Simulation summary

crystal; space group; case; theory; remark; result; experiment
KGaSiS4; I-4; -; DFT (PBEsol); without LO-TO splitting; highest optical phonon frequency at Γ 504 cm-1; -
ZnBr3; C2; -; PET-OMat-S (machine-learned potential); without LO-TO splitting; highest optical phonon frequency at Γ 213 cm-1; -
FeTi2Si2; Immm; +3% shear strain between [001] and [010]; r2SCAN+rVV10; -; N(E) within ~0.2 eV of E_F 0.685 states/eV per atom; -
ZnCdTe2; P-4m2, no. 115; under uniaxial strain of -1.5% in the [110] direction; hybrid DFT (HSE06); -; calculated minimum vertical band gap 1.727 eV; -
Ba2TiPbO6; P4/mmm, no. 123; -; DFT (PBEsol); -; "VRH shear modulus G 86.00 GPa; Young's modulus (Voigt–Reuss–Hill average) 214.9 GPa; second-order elastic constant C11 267.0 GPa; second-order elastic constant C12 83.84 GPa; second-order elastic constant C13 80.84 GPa"; -
SrCaY4O8; Amm2, no. 38; ε_biax = +2.4% in the (001) plane, all other strains zero; PET-OMAD-S (machine-learned potential); -; "strain energy per atom 13.39 meV/atom; average in-plane normal stress (+ tensile, − compressive) 5.973 GPa"; -
Cu2InGaS4; I-42m, no. 121; -; PET-OMAD-S (machine-learned potential); without LO-TO splitting; highest optical phonon frequency at Γ 351 cm-1; -
NaTaF6 (sodium hexafluorotantalate); P4_2/mcm, no. 132; [001]–[110] shear strain: +6.75%; DFT (PBEsol); -; calculated bandgap energy 6.26 eV; -
Mn2Ni5Si; Pbam; -; PBEsol+DMFT; -; "largest long-lived d-shell local moment in the paramagnetic state 3.526 μ_B; max. d-shell μ_inst 3.678 μ_B"; -
HfPtO4; Cmmm; started as Cmmm; r2SCAN+D3(BJ); -; average volume per atom 11.6 A^3/atom; -
Zn2SnAs3; Cm, no. 8; Cm-ordered; N12; doubtful: it includes the strain energy of another functional's geometry; ΔH_f -0.06 eV/atom; -
Ag2NiPbO4; P2/m; -; DFT (PBEsol); not the ground state; ΔH_f -0.56 eV/atom; -
Cr3Al4Ga4; Cm, no. 8; -; DFT (PBEsol); -; calculated bandgap energy 0.00 eV; -
In8PAs4Sb3; R3m; -; DFT (PBEsol); -; average volume per atom 30.2 A^3/atom; -
Hg2Y3; P4/mmm, no. 123; 6 GPa; PET-OMAD-S (machine-learned potential); -; average volume per atom 23.8 A^3/atom; -
YGa3; Pm-3m, no. 221; -3% equibiaxial strain in (001); DFT (r2SCAN); doubtful; Fermi velocity averaged over the Fermi surface 7.432 10⁵ m/s; -
La2PdP2; P6_3/mmc, no. 194; 1.5 GPa; TASK; -; N(E) within ~0.2 eV of E_F 0.163 states/eV per atom; -
wurtzite manganous sulfide; -; -; DFT (PBEsol); not the ground state; average volume per atom 21.3 A^3/atom; MnS (F-43m): volume = 21.95 Å³/atom (diffraction)
Fe2PtPd4Ni5; Pm; -; MACE-MPA-0 (machine-learned potential); -; "VRH shear modulus G 73.71 GPa; Young's modulus (Voigt–Reuss–Hill average) 195.5 GPa; ν (Hill average) 0.326; isotropic aggregate V_P 5.148 km s⁻¹; S-wave velocity of the polycrystalline material 2.617 km s⁻¹; elastic Debye temperature θ_D 369.6 K"; -
Zr3TaSe8; P2/m, no. 10; -; OFR2; -; N(E) within ~0.4 eV of E_F 0.311 states/eV per atom; -
Sr3Sc2HfO9; P-3m1, no. 164; -; DFT (r2SCAN); -; average volume per atom 13.9 A^3/atom; -
ScAsTe; P4/nmm, no. 129; -; DFT (r2SCAN); -; "unit-cell parameter a 3.910 Å; length of lattice vector c 8.778 Å; mass density 6.126 g/cm³; mean NN distance 2.884 Å"; -
Sc2NbVO8; I-4m2, no. 119; -; DFT (PBEsol); -; average volume per atom 12.2 A^3/atom; -
CoSn2 (cobalt distannide); I4/mcm, no. 140; under uniaxial strain of +1% in the [100] direction; DFT (r2SCAN); -; average volume per atom 18.2 A^3/atom; unstrained CoSn2 (I4/mcm): volume = 18.42 Å³/atom (diffraction)
3R-TaS2; R3m; -1% uniaxial strain along [1-100]; r2SCAN+D3(BJ); -; average volume per atom 19.3 A^3/atom; unstrained TaS2 (Fmm2): volume = 35.06 Å³/atom (diffraction)
LaNi2S4; I4_1/a, no. 88; ferromagnetic; hybrid DFT (HSE06); -; ΔH_f -1.09 eV/atom; -
Zr2NbRh2; Immm, no. 71; -; DFT (PBEsol); -; "N(E) within ~0.2 eV of E_F 0.939 states/eV per atom; VRH shear modulus G 39.70 GPa; Young's modulus (Voigt–Reuss–Hill average) 110.6 GPa; ν (Hill average) 0.393; isotropic aggregate V_P 5.103 km s⁻¹; S-wave velocity of the polycrystalline material 2.140 km s⁻¹"; -
Hf6CoTe2; P-62m, no. 189; -; DFT (PBEsol); -; bulk modulus K 135 GPa; -
Zr2Pt2Se5Te3; P3m1, no. 156; -1.2% equibiaxial strain in (0001); HSE06+D3(BJ); -; N(E) within ~0.4 eV of E_F 0.187 states/eV per atom; -
CuAlF4; P-43m, no. 215; 4 GPa; DFT-LDA; -; m_e* 0.51 m_e; -
C2CuN2Se2; P21/c; on the lattice of C2HgN2Se2; HSE06+D3(BJ); -; calculated bandgap energy 0.00 eV; -
Pb2Li2STeF2; P4mm, no. 99; same cell size and shape as Ba2Li2STeF2; rev-vdW-DF2; -; median energy of optical transitions 3.912 eV; -